Formula & Symmetry & Functional & Remark & Result & measured \\
\hline
SmAlO3 & Pnma & revTPSS & - & heat of formation -3.38 eV per atom & formation enthalpy -1790 kJ/mol (perovskite, 298 K) \\
NaMnF3 & Pnma & AM05 & - & cell volume per atom 12.8 Å³ per atom & volume 12.76 Å³/atom (diffraction) \\
chalcopyrite zinc germanium diphosphide & - & HSE06+D3 & - & calculated VBM–CBM gap 1.87 eV & band gap 2.1 eV (chalcopyrite) \\
carbon (C) & #227 & HSE06 & of the electrons alone, at long wavelengths & RI 2.36; optical birefringence 0.000 & refractive index 2.42 (diamond, visible light); C (graphite, P63/mmc): size of the birefringence 0.5 (single crystal) \\